We ran HSE on a chemically disordered alloy of Ba3Nb1.5As0.5O8 (space group R-3m) and found that its computed bandgap is 6.24 eV.
We ran r2SCAN+rVV10 on Ni3Bi2 (space group P-3m1) and found that its computed bandgap is 0.00 eV.
When Zr2PdSe6 (space group C2/m) is calculated with r2SCAN+rVV10, the computed bandgap is 0.00 eV.
When UAsP (space group P4/nmm) is calculated with r²SCAN, the computed bandgap is 0.00 eV.
We ran r²SCAN on Ni2LaAsN (space group Cmcm) and found that its computed bandgap is 0.00 eV. When it is measured, the band gap is 0 eV (metallic, no gap).
When a random alloy of GdAl0.75Sc0.25O3 (space group Pnma) is calculated with HSE, the computed bandgap is 6.60 eV.
When a random alloy of MgTe0.375Se0.625 (space group P63mc) is calculated with HSE, the computed bandgap is 3.10 eV.
We ran HSE on a chemically disordered alloy of FeRhO3 (space group R-3c) and found that its computed bandgap is 2.24 eV.
When a chemically disordered alloy of Gd2Ti0.25Sn1.75O7 (space group Fd-3m) is calculated with HSE, the computed bandgap is 4.67 eV.
We ran r2SCAN+rVV10 on IrBa2Si (space group R3m) and found that its computed bandgap is 0.00 eV.
When a chemically disordered alloy of BaZr0.5Si0.5(PO4)2 (space group C2/m) is calculated with HSE, the computed bandgap is 6.23 eV.
When a chemically disordered alloy of ScP0.5V0.5O4 (space group I41/amd) is calculated with HSE, the computed bandgap is 4.54 eV. In the lab, undoped ScV0.5P0.5O4 (alloy, I41/amd) shows a band gap of 3.46 eV (295 K, diffuse reflectance).
We ran r2SCAN+U on beta-cobalt tetraborate and found that its computed bandgap is 3.97 eV.
When a chemically disordered alloy of HfO0.074Se1.926 (space group P-3m1) is calculated with HSE (remark: The cell didn't keep the structure that is given, since its atoms moved up to 0.9 Å from their sites, so its values are those of a distorted form), the computed bandgap is 1.25 eV.
We ran r2SCAN+rVV10 on Y2Br2Cl (space group C2/m) and found that its computed bandgap is 0.85 eV.
When PbCs2I3Br (space group I4mm) is calculated with r2SCAN+rVV10, the computed bandgap is 2.11 eV.